Simulation summary

## lithium niobite (LiNbO2), +2.4% biaxial strain in (11-20), no Poisson relaxation
hybrid DFT (HSE06) results
calculated smallest direct gap: 2.209 eV

## Hf2C (space group P-31m)
DFT (r2SCAN) results
density: 12.64 g cm⁻³
average nearest-neighbor distance: 2.287 Å
a-axis length: 5.632 Å
length of lattice vector c: 5.292 Å
Hf-site bond length averaged over the 3 nearest neighbours: 2.292 Å

## TlSnGaF6 (space group P3)
rVV10 results
incompressibility: 22 GPa

## Sn2Se3 (space group P-3m1)
r²SCAN+rVV10 results
heat of formation: -0.43 eV atom⁻¹

## MgCN2 (space group R-3m)
DFT (PBEsol) results
Hill shear modulus: 24.97 GPa
isotropic Young's modulus in the Voigt–Reuss–Hill (VRH) scheme: 69.36 GPa
elastic constant C11: 149.2 GPa
elastic constant C12: 45.59 GPa
elastic constant C13: 61.55 GPa

## KNaCa2Br6 (space group R3)
DFT (LDA) results
volume: 30.7 Å³ per atom

## MgGaP (space group P4/nmm)
DFT (PBEsol) results
DOS within ~0.2 eV of EF: 0.378 states/eV per atom
elastic constant C11: 71.32 GPa
elastic constant C12: 103.5 GPa
elastic constant C13: 25.85 GPa
elastic constant C33: 107.1 GPa
elastic constant C44: 32.12 GPa

## WVC2 (space group P-6)
hybrid DFT (HSE06) results
volume: 10.4 Å³ per atom

## In2Al3P4Sb (space group Cm)
DFT (PBEsol) results
isotropic aggregate VS: 3.037 km/s
Debye temperature from elastic constants: 350.5 K

## ZrGeO4 (space group Cmmm), -1.5% biaxial strain parallel to (001)
MACE-MPA-0 (machine-learned potential) results
strain energy: 5.055 meV/atom
mean biaxial stress (tension positive): -4.739 GPa

## β-PbO2 (space group P42/mnm), +0.75% uniaxial strain along [100]
MACE-MPA-0 (machine-learned potential) results
remark: without LO-TO splitting
maximum zone-center phonon frequency (no LO-TO splitting): 599 cm^-1
measured: unstrained PbO2 (P42/mnm): highest zone-centre phonon 653 cm⁻¹ (Raman)

## Ag2In4Ni2Bi3Sb (space group C2)
hybrid DFT (HSE06) results
volume: 22.4 Å³ per atom